First-principles data

Formula; Symmetry; Case; Theory; Remark; Result; lab value
L10 PdNi; -; -; MACE-MPA-0 (machine-learned potential); without LO-TO splitting; highest zone-center phonon frequency 224 cm-1; -
CsYCdSe3; Cmcm; -; mBJ; -; "calculated widest gap near the Fermi level 2.990 eV; calculated gap between filled and empty levels 2.990 eV"; optical gap 2.54 eV (for light along the 11.1 Å axis, at an unstated temperature, by optical absorption, on a single crystal)
AgCu; -; (001)-oriented film, around 9 Å in thickness; optB86b-vdW; -; density of states within about 0.2 eV of the Fermi level 0.284 states/eV per atom; -
theta-Al2O3; C2/m; -; GGA-PBE; -; calculated band gap 4.58 eV; band gap 7.4 eV (θ)
dhcp Pd; -; neutral Pd vacancy (site 1 of 2), 36-atom host supercell, chemical potentials taken from the elemental phases; GGA-PBEsol; -; formation energy 1.43 eV; -
BaTeO3; P2_1/m; (0 0 1) facet, 20.3 Å slab; HSE06@PBE; -; calculated band gap 3.84 eV; BaTeO3 (P21/m): optical gap 3.8 eV (from a Tauc plot for direct transitions, at an unstated temperature, by diffuse reflectance, on a powder)
Ir2Si3; P-3m1; Ga atom occupying a Si lattice site (6-fold site), site fraction 1/18; GGA-PBE; -; "lattice constant a 4.058 Å; lattice constant c 5.227 Å; mean distance from the doped site to its 6 nearest neighbours 2.584 Å; change in volume per atom 0.504 %"; -
PbSbAsO6; P312; -; DFT-LDA; doubtful: it includes the strain energy of another functional's geometry; formation energy -1.57 eV/atom; -
VTaC2; P4/mmm; -; SevenNet-0 (machine-learned potential); -; bulk modulus 328 GPa; -
Mo2WSn6; C222; -; r²SCAN+rVV10; doubtful: the gap is so narrow that the bands may be inverted; hole mass (harmonic mean over directions) 0.677 m_e; -
ZrNbB4; Pmmm; -; GGA-PBEsol; -; volume 9.6 Å³/atom; -
GaTe; R3m; atomically thin sheet, number of layers: 2; r²SCAN+D3(BJ); -; ionization energy 5.13 eV; GaTe (C2/m): ionisation energy 4.95 eV
WN; P6_3mc; (10-10) facet, 5.0 Å slab; GGA-PBEsol; doubtful; density of states within about 0.4 eV of the Fermi level 0.801 states/eV per atom; -
NiCu6; C2/m; (100) surface, 8.3 Å film; DFT-LDA; -; work function 4.97 eV; -
B2 ScCu; -; (1 1 0) facet, 18.5 Å slab; SevenNet-l3i5 (machine-learned potential); -; surface energy 0.92 J/m2; -
PbSi5C6; Pm; neutral antisite Si on the C sublattice (site 3 of 6), cell size N_atoms = 24; PBE+D3(BJ); -; calculated gap between filled and empty levels 0.091 eV; -